Mg2Zn3S5 (space group R3m) by DFT-r2SCAN -> computed minimum direct band gap 2.992 eV
orthorhombic GeS (space group Pnma) by HSE06@PBE -> computed minimum direct band gap 1.808 eV [observed: smallest direct gap = 1.59 eV (single crystal, 295 K, photoreflectance)]
ordered PbS₀.₅Se₀.₅ (1 1 0) surface (space group P4mm), t_film = 18.4 Å by DFT (LDA) -> computed minimum direct band gap 0.780 eV [observed: bulk PbS0.5Se0.5 (alloy, Fm-3m): band gap = 0.33 eV (300 K)]
Li3Bi (space group P63/mmc), (0001) surface, 16.9 Å film by DFT-HSE06 -> computed minimum direct band gap 1.411 eV